Q: What does r²SCAN give for cubic PbTiO3 [Pm-3m] (remark: has imaginary modes; without LO-TO splitting)?
A: The highest zone-center phonon frequency is 485 cm-1.
In experiments on PbTiO3 (tetragonal perovskite, P4mm), the highest zone-centre phonon is 626.8 cm⁻¹ (ceramic, 300 K, unpolarised Raman).

Q: What does r2SCAN+U give for Na3CrCl6 [P-31c] (remark: without LO-TO splitting)?
A: The highest zone-center phonon frequency is 350 cm-1.

Task: estimate the r²SCAN result for lithium monophosphide [P2_1/c] (remark: without LO-TO splitting).
Answer: highest zone-center phonon frequency 428 cm-1

Q: What does r2SCAN+rVV10 give for K2CuBr3 [Pnma] (remark: without LO-TO splitting)?
A: The highest zone-center phonon frequency is 171 cm-1.

Task: estimate the r2SCAN+U result for NiSnTeO6 [P-31c] (remark: without LO-TO splitting).
Answer: highest zone-center phonon frequency 762 cm-1

Q: What does r²SCAN give for CoNi7 [Fm-3m] (remark: without LO-TO splitting)?
A: The highest zone-center phonon frequency is 305 cm-1.

Q: What does r2SCAN+U give for VSb3(PO4)6 [P1] (remark: without LO-TO splitting)?
A: The highest zone-center phonon frequency is 1304 cm-1.

Task: estimate the r²SCAN result for BaMg5As4 [P-3m1] (remark: without LO-TO splitting).
Answer: highest zone-center phonon frequency 291 cm-1

Q: What does r2SCAN+rVV10 give for Pb2InI5 [I4/mcm] (remark: without LO-TO splitting)?
A: The highest zone-center phonon frequency is 114 cm-1.

Task: estimate the r2SCAN+rVV10 result for FrRb2Au3Sb2 [R-3m] (remark: without LO-TO splitting).
Answer: highest zone-center phonon frequency 188 cm-1

Q: What does r²SCAN give for La2OSeF2 [P6_3/m] (remark: without LO-TO splitting)?
A: The highest zone-center phonon frequency is 495 cm-1.

Q: What does r²SCAN give for Mn5B6 [Cmmm] (remark: without LO-TO splitting)?
A: The highest zone-center phonon frequency is 885 cm-1.

Task: estimate the r²SCAN result for barium hexafluorostannate [R-3m] (remark: has imaginary modes; without LO-TO splitting).
Answer: highest zone-center phonon frequency 585 cm-1

Task: estimate the r²SCAN result for PdPtS2 [Pmna] (remark: without LO-TO splitting).
Answer: highest zone-center phonon frequency 447 cm-1

Q: What does r²SCAN give for GaVMo3S8 [R3m] (remark: has imaginary modes; without LO-TO splitting)?
A: The highest zone-center phonon frequency is 482 cm-1.

Task: estimate the r2SCAN+U result for La2CoAlO6 [R-3] (remark: without LO-TO splitting).
Answer: highest zone-center phonon frequency 761 cm-1